Task: estimate the SG4 result for SnTi6Zn [P4/mmm, tetragonal].
Answer: volume 16 Å³ per atom

Q: What does DFT (PBEsol) give for Ru4ScZr3 [R-3m, rhombohedral]?
A: The volume is 17 Å³ per atom.

Q: What does DFT (PBEsol) give for EuRbS2 [R-3m, rhombohedral]?
A: The volume is 28 Å³ per atom.
When EuRbS2 (R-3m) is measured, the volume is 28.12 Å³/atom (293 K, diffraction).

Q: What does HSE06 hybrid DFT give for IrNi4Ta [F-43m, cubic]?
A: The volume is 12 Å³ per atom.